Simulation summary

crystal	symmetry	system	functional	remark	computed band-gap energy [eV]	experiment
Ti3Sn	Pm-3m, #221	+1.6% (001) biaxial strain, out-of-plane dimension fixed	r²SCAN+SOC	-	0.00	-
ordered Ge0.5Sn0.5S0.25Te0.75	P4/mmm, #123	-	DFT (r2SCAN)	-	0.00	-
ZnPb2Sn2Te5	R3m, #160	-	hybrid DFT (HSE06)	-	0.00	-
AlAg5Zn2	I4/mmm, #139	same cell size and shape as MgAg5Zn2	DFT (LDA)	-	0.00	-
B2 FeSi	-	under uniaxial strain of -1.5% in the [001] direction, other dimensions fixed	DFT-PBEsol	-	0.00	unstrained FeSi (cubic B20, P213): band gap = 0.07 eV (single crystal, infrared reflectivity)
VS3	Cmcm	on the lattice of NbS3	rVV10	-	0.00	-
Nb3Se	Pm-3n, #223	-	AM05	-	0.00	-
CrWB4	P6/mmm, #191	-	DFT (LDA)	-	0.00	-
zinc-blende Si0.5Ge0.5	F-43m, #216	-	hybrid DFT (HSE06)	-	1.09	Si0.5Ge0.5 (alloy, amorphous): optical gap = 1.43 eV (film, hydrogenated a-Si,Ge:H, about 50 at.% Ge, magnetron sputtered, Tauc plot)
VFe2C	Pna21, #33	[100] axis strained uniaxially by -2.25%	DFT-PBEsol	-	0.00	-
Sn2VMo2Se10	P-3m1	-	hybrid DFT (HSE06)	-	0.00	-
ordered In0.25Al0.75P0.25As0.75	Pmm2, #25	-	hybrid DFT (HSE06)	-	1.91	-
ZrS2I2	P-1, #2	+1.5% (001) biaxial strain, out-of-plane dimension fixed	DFT (LDA)	-	1.11	-
In4GaAsSb4	Imm2	-	WC	-	0.00	-
La2NiO4	I4/mmm	+5.4% shear strain between [100] and [001]	PBEsol+DMFT	not the ground state	0.98	unstrained La2NiO4 (K2NiF4 type, I4/mmm): band gap = 4.0 eV
NpBi2	Cmce, #64	-	DFT (LDA)	-	0.00	-
PuSi	Pnma, #62	-	HISS	-	0.00	-
SrCu2NiF8	P2/m, #10	-	hybrid DFT (HSE06)	not the ground state; doubtful	3.57	-
NiMoH6	R-3m, #166	-	WC	-	0.00	-
CsCl-type SrTe	-	external pressure of 1 GPa	hybrid DFT (HSE06)	-	1.02	SrTe (Fm-3m) at ambient pressure: smallest direct gap = 3.6 eV (optical spectroscopy)
Hf2ZrO	Cc	-	r²SCAN+D3(BJ)	-	0.00	-
CuGaOSe	P3m1, #156	external pressure of 7.5 GPa	DFT (r2SCAN)	-	0.00	-
In3Y4Fe2	P2/m, #10	-	MS-B86bl	-	0.00	-
Mn2CoPb	F-43m, #216	same cell size and shape as Mn2CoGe	rSCAN	-	0.00	-
MnPtBi2O8	Cmmm, #65	-	hybrid DFT (HSE06)	-	0.00	-
YSbS	Pmmn, #59	same cell size and shape as YAsS	hybrid DFT (HSE06)	-	0.00	-
Ag2TeBr6	R-3	R-3 order with 67% unlike pairs	HSE06+D3(BJ)	-	2.89	-
C2H6N10S2	P-1, #2	external pressure of 4.5 GPa	rVV10	-	1.76	-
LiTiRhSn	F-43m, #216	-	PBEsol+DMFT	-	0.98	-
Ta2CoCu	I4/mmm, #139	-	hybrid DFT (HSE06)	-	0.00	-
BaCo2Si	P63/mmc	-	optB86b-vdW+SOC	-	0.00	-
YLuLa2O6	P-3m1	-	PBE0-1/3	-	4.90	-